Simulation summary

## monoclinic antimony telluride [#12]
r2SCAN+D4 results
volume: 33.8 Å³ per atom
observed: Sb2Te3 (R-3m): volume 31.97 Å³/atom (302 K, diffraction)